Task: estimate the r²SCAN result for CoRhSb2 (space group Pnnm).
Answer: volume 18.2 Å³/atom

Q: What does r²SCAN give for Ag3ScSb3Se8 (space group R-3m)?
A: The volume is 24.4 Å³/atom.

Q: What does r²SCAN give for Sc2Ag3Sn3 (space group Pmmm)?
A: The volume is 20.7 Å³/atom.

Q: What does r²SCAN give for RbHg2ZnF8 (space group P-1)?
A: The volume is 16.2 Å³/atom.

Q: What does r²SCAN give for Na4Bi2O5 (space group P-1)?
A: The volume is 15.6 Å³/atom.

Q: What does r2SCAN+rVV10 give for C8H7NS (space group P21)?
A: The volume is 10.5 Å³/atom.
Measurements on C8H7NS (P21) find a volume of 11.12 Å³/atom (150 K, diffraction).

Q: What does r²SCAN give for La3ScAg4 (space group P4/mmm)?
A: The volume is 25.5 Å³/atom.

Task: estimate the r2SCAN+rVV10 result for Rb2NaCaCl5 (space group Cmcm).
Answer: volume 28.1 Å³/atom